formula  symmetry  theory  bulk modulus B [GPa]  measured
Al4CuTa  P4/mmm  MACE-MPA-0 (machine-learned potential)  113  -
NaBSiS4  I-4  PBEsol  44  -
GaSeF  P2_1/m  SevenNet-0+D3(BJ) (machine-learned potential)  18  -
In2Ga2AlAs3P2  Cm  MACE-MPA-0+D3(BJ) (machine-learned potential)  75  -
AlCuAu2  P4/mmm  PBEsol  158  -
AlW2V3  P4/mmm  PBEsol  211  -
HfIn2Ga  I-4m2  PET-OMat-S (machine-learned potential)  75  -
CoZr2  I4/mmm  PET-OMat-S (machine-learned potential)  110  CoZr2 (tetragonal CuAl2-type, I4/mcm): bulk modulus = 100 GPa (303 K, high-pressure synchrotron XRD)
ScAsS2  P1  PBEsol  38  -
V2RbCsN4  F-43m  PET-OMAD-S (machine-learned potential)  111  -
Sr2TaNbO7  Cm  MACE-MPA-0 (machine-learned potential)  70  -
Sr3SeTe2  P-3m1  LDA  43  -
half-Heusler CdNaAs  -  PBEsol  44  -
Ti4AuAg  P4/mmm  MACE-MPA-0 (machine-learned potential)  128  -
Ga2SrH2  P-3m1  PET-OMAD-S (machine-learned potential)  46  -
GaInSeTe  P3m1  MACE-MPA-0+D3(BJ) (machine-learned potential)  28  -